Simulation summary

Sr3Rh4 (space group #71), (0 1 0) facet
functional: DFT-PBEsol
surface energy: 0.5 J/m2

FeRh2Zn (space group I4/mmm), (100) surface
functional: DFT (r2SCAN)
work function: 4.7 eV

CaY7Ag2GeSi6As3 (space group R3m), pH: 1
functional: a Pourbaix diagram (r2SCAN, with tabulated energies of ions and oxides)
driving force to decompose in water at pH 1 and 0.7 V: 5.24 eV per atom
share of its atoms other than O and H that dissolve or leave as gas at pH 1 and 0.7 V: 100 %
volume of the solids with oxygen that it turns into at pH 1 and 0.7 V, over its own: 0.0

In5Ga2AlAs8 (space group I-4m2)
functional: hybrid DFT (HSE06)
calculated band gap with spin-orbit coupling: 0.61 eV
density: 5.29 g/cm³
energy above competing phases: 21 meV/atom

MnCo8 (space group #139), (2 1 1) facet
functional: DFT (r2SCAN)
work function: 4.4 eV

ordered In0.5Ga0.5F2 (space group #63)
functional: hybrid DFT (HSE06)
calculated least direct gap: 4.13 eV

Li2ZrSnS4 (space group P2/c)
functional: r2SCAN+D3
bulk modulus: 44 GPa

Mo7Al6B28 (space group #175)
functional: DFT (r2SCAN)
density: 5.27 g/cm³
energy above competing phases: 67 meV/atom
cohesive energy: 5.91 eV/atom
states at Fermi level: 0.25 per eV per atom

Au2InAl2Sn (space group #115)
functional: BEEF-vdW
volume: 22 Å³/atom

RbBaCaTeO5F (space group #129)
functional: DFT (r2SCAN)
shear modulus: 56 GPa
Young's modulus: 141 GPa

ScNiAs (space group P63/mmc)
functional: DFT (r2SCAN)
density: 6.25 g/cm³
energy above competing phases: 33 meV/atom
cohesive energy: 4.90 eV/atom
states at Fermi level: 0.30 per eV per atom

TlFe(CO3)(SeO3) (space group #146), (01-18) facet
functional: r2SCAN+U+rVV10
surface energy: 0.3 J/m2